MS-PBEl run on (100) tetragonal CaMgSb surface [No. 139], t_film = 6.6 Å finished: theoretical bandgap energy = 0.00 eV
HSE12s run on trigonal Ag2CrO2 [No. 164] finished: theoretical bandgap energy = 0.00 eV
HSE run on (10-10) hexagonal MgScCu2 surface [No. 194], t_film = 3.8 Å finished: theoretical bandgap energy = 0.00 eV
HSE06+D3(BJ) run on tetragonal VSiTe [No. 129], nanosheet, 3-layer stack finished: theoretical bandgap energy = 0.00 eV
HSE run on (100) tetragonal ordered Mg0.5Zn0.5O surface [No. 115], t_film = 4.9 Å finished: theoretical bandgap energy = 3.51 eV [experiment: Mg0.5Zn0.5O (alloy, P63mc): band gap 4.5 eV (film)]
HISS run on (110) cubic Fe2CoAl surface [No. 216], t_film = 9.9 Å finished: theoretical bandgap energy = 0.00 eV
HSE run on (10-10) hexagonal Pd6InBi2 surface [No. 189], t_film = 13.0 Å finished: theoretical bandgap energy = 0.00 eV
HSEsol run on (110) tetragonal Ti5Rh4Pt surface [No. 123], t_film = 6.1 Å finished: theoretical bandgap energy = 0.00 eV
HSE run on SnS [P212121], (001) surface, 19.4 Å film finished: theoretical bandgap energy = 1.03 eV [experiment: bulk SnS (Pnma): band gap 1.06 eV (single crystal, 300 K, indirect, XPS and IPES)]
HSE03 run on (100) monoclinic CsSbF4 surface [No. 5], t_film = 3.8 Å finished: theoretical bandgap energy = 5.40 eV
r²SCAN+D4 run on Zn2GaNO2 [Cmc21], (100) surface, 14.4 Å film finished: theoretical bandgap energy = 1.78 eV
r²SCAN+D3(BJ) run on triclinic CuC3NH4I [No. 2] finished: theoretical bandgap energy = 1.12 eV